DFT results

1. AuLaPb (No. 186): SevenNet-l3i5 (machine-learned potential) volume 27.8 Å³/atom
2. CuRh$_3$Sc$_4$ (No. 123): LDA volume 15.8 Å³/atom
3. AgIn$_2$NiPd$_2$ (No. 156), biaxially strained by +1% in the (11-20) plane: PET-MAD-S 1.6 (machine-learned potential) volume 16.4 Å³/atom
4. CdB2O4 (I4/m), -3.6% uniaxial strain along [001]: r²SCAN volume 9.8 Å³/atom
5. OsCl4 (Cmmm), -1% biaxial strain in the (001) plane: BEEF-vdW volume 26.1 Å³/atom
6. Cd$_5$Cu (No. 123): PET-OMAD-S (machine-learned potential) volume 18.8 Å³/atom
7. Mn4Rh4Ir3RuSi4 (P-43m): MACE-MPA-0 (machine-learned potential) volume 13.4 Å³/atom
8. delafossite AgAlO2 (R-3m), -0.8% uniaxial strain along [1-100]: MACE-MPA-0 (machine-learned potential) volume 11.5 Å³/atom [expt.: unstrained AgAlO2 (P63/mmc): volume = 11.09 Å³/atom (diffraction)]
9. TaS$_2$ (tantalum disulfide) (No. 42): rVV10 volume 20.2 Å³/atom [expt.: TaS2 (P63/mmc): volume = 19.18 Å³/atom (diffraction)]
10. BaBiO$_6$SbSr (No. 216): PET-MAD-S 1.6 (machine-learned potential) volume 15.5 Å³/atom
11. C$_2$Nb$_2$SiTa$_2$ (No. 160), R3m configuration, 14% heteroatomic pairs: PET-MAD-S 1.6 (machine-learned potential) volume 13.9 Å³/atom
12. Co$_3$Cu$_5$Ti$_8$ (No. 99): HSE06 (remark: doubtful) volume 14.3 Å³/atom
13. AgAlInSc (No. 47), -0.75% uniaxial deformation along [010]: SCAN+rVV10 volume 18.9 Å³/atom
14. WTa2VC3 (R3m): GGA-PBEsol volume 11.2 Å³/atom
15. CuC$_2$N$_3$ (copper(I) dicyanamide) (No. 62), biaxially strained by +2% in the (001) plane: SevenNet-0 (machine-learned potential) (remark: doubtful: it relaxed to a cell whose proportions differ from the given one's by over 8%) volume 17.5 Å³/atom
16. VO (vanadium monoxide) (No. 119): BEEF-vdW volume 12.0 Å³/atom [expt.: VO (Fm-3m): volume = 8.74 Å³/atom (diffraction)]
17. ZnS (zinc sulfide) (No. 186): PET-OMAD-S (machine-learned potential) volume 19.2 Å³/atom [expt.: ZnS (4-layer polytype, P63mc): volume = 19.81 Å³/atom (diffraction)]
18. AuO$_2$Pt (No. 10): r²SCAN volume 14.1 Å³/atom
19. IrMo$_3$Ta$_4$ (No. 47), biaxially strained by +1.6% in the (001) plane: PET-MAD-S 1.6 (machine-learned potential) volume 16.8 Å³/atom
20. Ge$_2$WZr$_2$ (No. 127): HSE06 volume 17.6 Å³/atom
21. PtSe$_3$Sn (No. 2), P-1 ordered phase: rev-vdW-DF2 volume 23.7 Å³/atom
22. InN$_4$ScY$_2$ (No. 25): GGA-PBEsol volume 13.1 Å³/atom
23. ordered InP$_{0.25}$Sb$_{0.75}$ (No. 160): GGA-PBEsol volume 32.2 Å³/atom
24. ordered Bi₂S₀.₅Se₀.₅Te₂ (R3m), uniaxial strain ε = +2% along [112̄0]: r2SCAN+rVV10 volume 32.6 Å³/atom
25. CuPt$_7$ (No. 225): r²SCAN volume 14.9 Å³/atom [expt.: volume = 14.77 Å³/atom (diffraction)]
26. GeNi$_3$Pt$_3$Si$_5$ (No. 99): PET-OMat-S (machine-learned potential) volume 13.6 Å³/atom
27. InPt$_2$Zr (No. 123): GGA-PBEsol volume 17.9 Å³/atom
28. Hg$_2$SSe$_2$Zn (No. 36): GGA-PBEsol volume 25.3 Å³/atom
29. AlFe$_2$Hf (No. 225): GGA-PBEsol volume 13.2 Å³/atom
30. CuIr$_3$ (No. 139): r²SCAN volume 13.7 Å³/atom
31. cubic NbO$_3$Sr: BLYP volume 13.8 Å³/atom [expt.: NbO3Sr (Pnma): volume = 13.07 Å³/atom (diffraction)]
32. C$_4$H$_{20}$B$_4$Cl$_2$N$_2$O$_6$ (No. 2), +2.4% uniaxial deformation along [010]: PET-OMat-S+D3(BJ) (machine-learned potential) volume 9.6 Å³/atom